PBEsol gives MnFe2Ni (P4/mmm) (-1.6% biaxial strain in the (001) plane) (remark: doubtful) a cell length a of 2.403 Å, a c-axis length of 7.146 Å, a mass density of 9.065 g/cm3, an average nearest-neighbor distance ⟨d_NN⟩ of 2.403 Å, a shortest Fe–X distance (X in the first shell) of 2.403 Å and a distance from iron to the furthest atom in its first coordination sphere of 2.481 Å.
HSE06 predicts that γ-CsPbI3 (Pnma) has a cell length a of 10.78 Å, a b of 4.864 Å, a c-axis length of 18.10 Å, a mass density of 5.044 g/cm3, an average nearest-neighbor distance ⟨d_NN⟩ of 3.338 Å and a shortest Cs–X distance (X in the first shell) of 3.960 Å. When it is measured, a = 10.45, b = 4.796, c = 17.76 Å (295 K, diffraction, on the paper's own axes).
r²SCAN gives Mg2AgO6I (R3) a cell length a of 5.370 Å, a c-axis length of 13.44 Å, a mass density of 5.630 g/cm3 and an average nearest-neighbor distance ⟨d_NN⟩ of 1.960 Å.
rVV10 gives C22H12N2O2S (P-1) (at 3 GPa) a cell length a of 6.650 Å, a b of 10.15 Å, a c-axis length of 10.32 Å, a mass density of 1.804 g/cm3, an average nearest-neighbor distance ⟨d_NN⟩ of 1.205 Å and a shortest O–X distance (X in the first shell) of 1.454 Å. Experimentally, C22H12N2O2S (P-1) has a = 7.175, b = 10.612, c = 10.682 Å (173.1 K, X-ray diffraction, on the paper's own axes).